Computed values

GeSi7 [P-4m2], +4.5% biaxial strain in the (001) plane
functional: DFT-LDA
energy difference ΔE with respect to the unstrained lattice: 37.96 meV/atom
mean in-plane stress σ_∥ (positive = tensile): 6.404 GPa

SrPtSO6 [P312]
functional: DFT-LDA
orientationally averaged electronic relative permittivity ε_r,∞: 4.713
long-wavelength index of refraction (isotropic average): 2.171
birefringence Δn (n_e − n_o): -0.530

InGaPAs [Pm]
functional: SevenNet-l3i5 (machine-learned potential)
remark: without LO-TO splitting
ω_max(Γ): 325 cm-1

PbZn2SrTeSe3 [Pm]
functional: r2SCAN meta-GGA
ΔH_f: -1.01 eV/atom

ordered In0.4Al0.6N [R-3m], +1% uniaxial strain along [11-20]
functional: HSE06 hybrid DFT
calculated direct band gap: 3.591 eV

CdRbPO4 [I-4]
functional: DFT (PBEsol)
remark: without LO-TO splitting
ω_max(Γ): 1000 cm-1

ordered Mg0.6Zn0.4Se [C2/m]
functional: r2SCAN meta-GGA
remark: without LO-TO splitting
ω_max(Γ): 269 cm-1

C16 Zr2Ni [I4/mcm]
functional: PET-OMat-S (machine-learned potential)
remark: without LO-TO splitting
ω_max(Γ): 206 cm-1

Hg2Cd4S3Se3 [Cm]
functional: Stillinger-Weber (force field)
G_H: 30.49 GPa
modulus of elasticity (Hill average): 77.96 GPa
highest phonon frequency at q = 0 for the cell used in the calculation: 358.3 cm-1
Poisson's ratio (Voigt–Reuss–Hill average): 0.278
longitudinal wave speed c_L in a polycrystal: 3.994 km s⁻¹
transverse elastic wave velocity in the polycrystal: 2.213 km s⁻¹

Be4Cd2S3Se3 [P3m1]
functional: r²SCAN+rVV10
electron effective mass: 0.30 m_e

CdMn2V [Cmmm]
functional: DFT (PBEsol)
remark: doubtful
atomic volume: 13.6 Å3/atom

Sn2YCa [P4/mmm]
functional: r2SCAN meta-GGA
calculated electronic band gap: 0.00 eV

AlInCu2Se4 [I-4], +1.5% biaxial strain in the (001) plane
functional: HSE06 hybrid DFT
atomic volume: 23.6 Å3/atom

Ti2SiGeO8 [I-4m2], on the lattice of Hf2SiGeO8
functional: HISS
remark: without LO-TO splitting
ω_max(Γ): 913 cm-1

TiScGe [P4/nmm]
functional: r2SCAN meta-GGA
DOS near E_F (about ±0.4 eV): 0.773 states/eV per atom
highest phonon frequency at q = 0 for the cell used in the calculation: 314.4 cm-1

RhIr2Ta3Zr6 [Cmmm], +1.5% biaxial strain in the (100) plane
functional: PET-OMAD-S (machine-learned potential)
atomic volume: 18.7 Å3/atom

Sn3O4 [Pbam]
functional: r2SCAN meta-GGA
frequency of the lowest Γ-point optical mode (negative values denote imaginary frequencies): 55.23 cm-1
average lattice thermal conductivity at 300 K: 6.569 W/mK
mean κ_lat of the monoisotopic crystal at T = 300 K: 6.684 W/mK

AlGa4P4As [Imm2], -1.6% biaxial strain in the (010) plane
functional: DD-r²SCANH
calculated direct band gap: 2.098 eV

VZrHf2N2 [Pm]
functional: SevenNet-l3i5 (machine-learned potential)
G_H: 64.88 GPa
modulus of elasticity (Hill average): 175.2 GPa
Poisson's ratio (Voigt–Reuss–Hill average): 0.350
longitudinal wave speed c_L in a polycrystal: 5.259 km s⁻¹
transverse elastic wave velocity in the polycrystal: 2.525 km s⁻¹
elastic Debye temperature θ_D: 347.9 K

EuMn2Sb2 [P3m1]
functional: AM05+U
DOS near E_F (about ±0.2 eV): 0.349 states/eV per atom
spin polarisation near the Fermi level: 14.38 %
highest spin moment of any atom: 6.765 μB

In2SrP2 [P63/mmc]
functional: r2SCAN meta-GGA
atomic volume: 26.4 Å3/atom
measured: volume 25.86 Å³/atom (90 K, diffraction)

Ta2VRu3Co3Pt3 [P-1]
functional: DFT (PBEsol)
DOS near E_F (about ±0.4 eV): 0.792 states/eV per atom
G_H: 168.5 GPa
modulus of elasticity (Hill average): 424.3 GPa
highest phonon frequency at q = 0 for the cell used in the calculation: 262.1 cm-1
ΔE_mix vs. Pmmm VRuCoPt and Pmmm TaRuCoPt: 11.12 meV/atom
Poisson's ratio (Voigt–Reuss–Hill average): 0.259

Hf2ZrN [Cmmm], -1.2% uniaxial strain along [010]
functional: HSE06 hybrid DFT
atomic volume: 17.6 Å3/atom

LaPtSb [F-43m]
functional: TASK
direction-averaged hole mass m_h (harmonic mean): 0.061 m_e